{"formula": "Mo2WTaN4", "sg": "P-3m1, no. 164", "xc": "SevenNet-0 (machine-learned potential)", "remark": "without LO-TO splitting", "top zone-centre optical mode [cm⁻¹]": 669}
{"formula": "ordered MgZnSn0.5Ge0.5O4", "sg": "C2/m, no. 12", "xc": "DFT (PBEsol)", "ΔH_f [eV/atom]": -1.99}
{"formula": "HgZn4Te4S", "sg": "I-4", "xc": "hybrid DFT (HSE06)", "theoretical bandgap [eV]": 1.89}
{"formula": "GaTi3C", "sg": "Cmcm, no. 63", "xc": "r2SCAN-L", "theoretical bandgap [eV]": 0.00}
{"formula": "NbHfC2", "sg": "P-6m2, no. 187", "xc": "hybrid DFT (HSE06)", "bulk modulus B [GPa]": 226}
{"formula": "Rb2PtSe2", "sg": "Immm", "case": "on the lattice of Rb2PtS2", "xc": "DFT (r2SCAN)", "mean NN distance [Å]": 2.821, "mean distance d_avg of the 2 nearest atoms from the Se site [Å]": 2.459}
{"formula": "SrSbBiO6", "sg": "P312, no. 149", "case": "+1.5% uniaxial strain along [11-20]", "xc": "DFT (PBEsol)", "strain energy E_s [meV/atom]": 1.397, "applied uniaxial stress (σ > 0 for tension) [GPa]": 1.987}
{"formula": "Ga4N3P", "sg": "I-42m", "xc": "HSE12", "theoretical bandgap [eV]": 2.07}
{"formula": "ZrTiCu", "sg": "I4mm", "xc": "PET-OMat-S (machine-learned potential)", "remark": "without LO-TO splitting", "top zone-centre optical mode [cm⁻¹]": 259}
{"formula": "Ni2CaGe2", "sg": "I4/mmm, no. 139", "xc": "LAK", "ΔH_f [eV/atom]": -0.44}
{"formula": "ordered Hf0.5Ti0.5SeTe", "sg": "P3m1, no. 156", "xc": "HSE06+D3(BJ)", "ΔH_f [eV/atom]": -1.14}
{"formula": "CuK4RbO2Se", "sg": "P4/mmm, no. 123", "xc": "DFT (PBEsol)", "bulk modulus B [GPa]": 26}
{"formula": "GaPtNb", "sg": "F-43m, no. 216", "xc": "QSGW", "theoretical smallest direct gap [eV]": 0.914}
{"formula": "ScAl3N4", "sg": "R3m", "case": "+0.75% biaxial strain in the (0001) plane", "xc": "DFT (r2SCAN)", "remark": "without LO-TO splitting", "top zone-centre optical mode [cm⁻¹]": 825}
{"formula": "pyrochlore Ta2Ca2O7", "case": "at 2.5 GPa", "xc": "DFT (PBEsol)", "low-frequency dielectric constant": 56.3, "measured": "Ta2Ca2O7 (monoclinic weberite polytype) at ambient pressure: static permittivity 22.6 (ceramic, microwave frequency, corrected for porosity)"}
{"formula": "ScBiSbInO6", "sg": "R3, no. 146", "case": "at 4 GPa", "xc": "DFT (r2SCAN)", "V/N [Å³ per atom]": 13.8}
{"formula": "TiHfCN", "sg": "Pmm2", "xc": "MACE-MPA-0 (machine-learned potential)", "V/N [Å³ per atom]": 11.5}
{"formula": "InAgAuPt", "sg": "P4_2/mmc, no. 131", "xc": "DFT (PBEsol)", "intrinsic resistivity at 300 K [uOhm cm]": 9.2}
{"formula": "ordered Ge0.25Si0.75", "sg": "P3m1, no. 156", "xc": "DFT (PBEsol)", "remark": "without LO-TO splitting", "top zone-centre optical mode [cm⁻¹]": 490, "measured": "Ge0.25Si0.75 (diamond-type random alloy, Fd-3m): highest zone-centre phonon 502 cm⁻¹ (film, 300 K, Raman scattering)"}
{"formula": "BiNaOTe", "sg": "P4/nmm, no. 129", "xc": "hybrid DFT (HSE06)", "theoretical bandgap [eV]": 0.75}
{"formula": "Cd3S2Se", "sg": "Immm", "case": "at 1 GPa", "xc": "DFT (PBEsol)", "remark": "without LO-TO splitting", "top zone-centre optical mode [cm⁻¹]": 242}
{"formula": "InPt2Zn", "sg": "Pmm2, no. 25", "xc": "DFT-LDA", "ΔH_f [eV/atom]": -0.43}
{"formula": "Ti3C2Ga", "sg": "P63/mmc", "xc": "DFT (PBEsol)", "lowest optical phonon frequency at Γ (imaginary shown as negative) [cm⁻¹]": 77.04, "basal-plane ρ_e-ph at 300 K [uOhm cm]": 12.73, "ρ_ph(300 K) along c [uOhm cm]": 67.63, "λ_ep": 0.220, "electronic mean free path ℓ at 300 K [nm]": 10.54}
{"formula": "SnPbO3", "sg": "R-3, no. 148", "xc": "DFT (PBEsol)", "lowest optical phonon frequency at Γ (imaginary shown as negative) [cm⁻¹]": 84.49, "Tr(κ_L)/3 at 300 K [W/(m·K)]": 6.861, "lattice thermal conductivity κ_⊥ (normal to c) at 300 K [W/(m·K)]": 9.714, "average lattice thermal conductivity of the isotopically pure crystal at 300 K [W/(m·K)]": 6.901}